{"formula": "double perovskite TaLa2NaO6", "case": "-0.8% biaxial strain parallel to (010)", "xc": "r2SCAN meta-GGA", "longest distance from Na to its first shell of neighbours [Å]": 2.363, "strain normal to the (010) plane [%]": 0.740}
{"formula": "BiRbCl3F", "sg": "Cm", "xc": "DFT (PBEsol)", "bulk modulus [GPa]": 16}
{"formula": "PtAuScMg", "sg": "P4mm", "case": "at the lattice parameters of MgScIrPt", "xc": "DFT (PBEsol)", "resistivity times mean free path, ρλ (in the basal plane) [10⁻¹⁶ Ω m²]": 9.912, "resistivity times mean free path, ρλ (along c) [10⁻¹⁶ Ω m²]": 8.009}
{"formula": "Fe5Li", "sg": "P4/mmm", "xc": "HSEsol", "calculated band gap [eV]": 0.00}
{"formula": "Zn2CdMgTe4", "sg": "P-42m", "xc": "DFT (PBEsol)", "elastic constant C13 [GPa]": 36.68, "elastic constant C33 [GPa]": 61.47, "elastic constant C44 [GPa]": 22.53, "Poisson's ratio (Hill average)": 0.327, "longitudinal speed of sound in a polycrystal [km/s]": 3.561, "transverse speed of sound in a polycrystal [km/s]": 1.804}
{"formula": "TiSiC2", "sg": "R3m", "xc": "HSE06 hybrid DFT", "remark": "without LO-TO splitting", "top optical phonon [cm⁻¹]": 844}
{"formula": "Al9Nb2Ti", "sg": "P-3m1", "xc": "DFT (PBEsol)", "longitudinal speed of sound in a polycrystal [km/s]": 7.210, "transverse speed of sound in a polycrystal [km/s]": 4.130, "elastic Debye temperature [K]": 547.5}
{"formula": "Cu4HfMg", "sg": "F-43m", "xc": "DFT-LDA", "energy of formation [eV per atom]": -0.17}
{"formula": "Ga3RhLa", "sg": "I4mm", "case": "at the lattice parameters of LaRhSi3", "xc": "DFT (PBEsol)", "density of states within about 0.2 eV of the Fermi level [states/eV per atom]": 0.553}
{"formula": "CsH2N", "sg": "Cm", "case": "(100) biaxial strain, ε∥ = +2%, ε⊥ = 0", "xc": "r2SCAN meta-GGA", "remark": "without LO-TO splitting", "top optical phonon [cm⁻¹]": 3435}
{"formula": "SrAl4O7", "sg": "C2/c", "case": "-1% uniaxial strain along [010]", "xc": "rigid-ion Morse (force field)", "volume [Å³ per atom]": 12.5, "observed": "unstrained SrAl4O7 (C2/c): volume 13.03 Å³/atom (diffraction)"}
{"formula": "WTiP", "sg": "Pmmn", "xc": "HSE06 hybrid DFT", "remark": "doubtful: it includes the strain energy of another functional's geometry", "energy of formation [eV per atom]": -0.65}
{"formula": "SnNbBa2O6", "sg": "P4/mmm", "xc": "MACE-MPA-0 (machine-learned potential)", "shear modulus (Hill average) [GPa]": 74.51, "Young's modulus (Hill average) [GPa]": 181.9, "elastic constant C11 [GPa]": 221.6, "elastic constant C12 [GPa]": 58.55, "elastic constant C13 [GPa]": 52.45, "elastic constant C33 [GPa]": 207.1}
{"formula": "Pb2LaTaO6", "sg": "R-3", "xc": "DFT (PBEsol)", "bulk modulus [GPa]": 104}
{"formula": "WGe2", "sg": "I4/mmm", "case": "-2% biaxial strain parallel to (001)", "xc": "DFT-LDA", "calculated band gap [eV]": 0.00}
{"formula": "MnRb2I4", "sg": "I4/mmm", "case": "-0.75% biaxial strain parallel to (001)", "xc": "DFT-LDA", "largest spin moment on one atom [μB]": 4.636}
{"formula": "CdZn3O4", "sg": "P-4m2", "xc": "BLYP", "lowest optical phonon at the zone centre (negative if imaginary) [cm⁻¹]": 71.11}
{"formula": "AgTi3", "sg": "P4/mmm", "xc": "DFT (PBEsol)", "energy of formation [eV per atom]": -0.04}
{"formula": "BiNa2LiBr6", "sg": "R3", "xc": "r2SCAN meta-GGA", "remark": "without LO-TO splitting", "top optical phonon [cm⁻¹]": 219}
{"formula": "CdLi2GeSe2Te2", "sg": "C2", "xc": "SevenNet-0 (machine-learned potential)", "volume [Å³ per atom]": 28.3}
{"formula": "KSrP", "sg": "F-43m", "xc": "DFT (PBEsol)", "remark": "without LO-TO splitting", "top optical phonon [cm⁻¹]": 193}
{"formula": "Li2TeI4Br2", "sg": "C2", "xc": "rVV10", "remark": "doubtful", "hole mass (harmonic mean over directions) [m_e]": 0.647}
{"formula": "SnInSb", "sg": "F-43m", "xc": "r2SCAN meta-GGA", "remark": "without LO-TO splitting", "top optical phonon [cm⁻¹]": 74}
{"formula": "ZnMg3S2Se2", "sg": "R3m", "xc": "DFT-LDA", "volume [Å³ per atom]": 23.1}